Computed values

When Cu₃Mg₂SbO₆ in R3̄c is calculated with r²SCAN, Reuss's bound at 300 K, the Reuss bulk modulus at 300 K by r2SCAN is 115.7 GPa.
We ran r²SCAN, Reuss's bound at 300 K on HfZrNbAl in Amm2 and found that its Reuss bulk modulus at 300 K by r2SCAN is 118.5 GPa.
Experimentally, Tm (P63/mmc) has a bulk modulus of 44.5 GPa (CRC handbook value). When Tm in Fm-3m is calculated with r²SCAN, Reuss's bound at 300 K, the Reuss bulk modulus at 300 K by r2SCAN is 39.4 GPa.
We ran r²SCAN, Reuss's bound at 300 K on Ti₂CoCu in Fm3̄m and found that its Reuss bulk modulus at 300 K by r2SCAN is 143.0 GPa.
When Gd3GaO6 in Cmc21 is calculated with r²SCAN, Reuss's bound at 300 K, the Reuss bulk modulus at 300 K by r2SCAN is 138.3 GPa.
When CrO2 (P42/mnm) is measured, the bulk modulus is 235 GPa (powder, high-pressure X-ray diffraction). When rutile-type chromium dioxide is calculated with r²SCAN, Reuss's bound at 300 K, the Reuss bulk modulus at 300 K by r2SCAN is 241.4 GPa.
We ran r²SCAN, Reuss's bound at 300 K on LaCuW₂O₈ in P1̄ and found that its Reuss bulk modulus at 300 K by r2SCAN is 83.1 GPa.
As measured, Mg2SiO4 (Fd-3m) has a bulk modulus of 184 GPa (spinel, 300 K). We ran r²SCAN, Reuss's bound at 300 K on ringwoodite (magnesium orthosilicate) and found that its Reuss bulk modulus at 300 K by r2SCAN is 183.2 GPa.
Experimentally, YAsO4 (zircon, I41/amd) has a bulk modulus of 142 GPa (powder, 300 K, high-pressure XRD). When yttrium arsenate in P2₁/c is calculated with r²SCAN, Reuss's bound at 300 K, the Reuss bulk modulus at 300 K by r2SCAN is 116.6 GPa.
When NiGaAl₂ in Pnma is calculated with r²SCAN, Reuss's bound at 300 K, the Reuss bulk modulus at 300 K by r2SCAN is 113.4 GPa.
When SrCu4Zn2 in P21/c is calculated with r²SCAN, Reuss's bound at 300 K, the Reuss bulk modulus at 300 K by r2SCAN is 67.1 GPa.
We ran r²SCAN, Reuss's bound at 300 K on Ti₆PdAs in Pm3̄ and found that its Reuss bulk modulus at 300 K by r2SCAN is 133.9 GPa.
Measurements on CdTe (F-43m) find a bulk modulus of 42.4 GPa (zincblende). When zinc-blende cadmium telluride in F4̄3m is calculated with r²SCAN+rVV10, Reuss's bound at 300 K, the Reuss bulk modulus at 300 K by r2SCAN is 42.0 GPa.
We ran r²SCAN, Reuss's bound at 300 K on Ag₉Zn₂Si₂ in I4̄3m and found that its Reuss bulk modulus at 300 K by r2SCAN is 88.0 GPa.
We ran r²SCAN, Reuss's bound at 300 K on ScHfInN in P6̄m2 and found that its Reuss bulk modulus at 300 K by r2SCAN is 125.1 GPa.
We ran r²SCAN, Reuss's bound at 300 K on TcPdAs₆ in Pn3̄ and found that its Reuss bulk modulus at 300 K by r2SCAN is 111.2 GPa.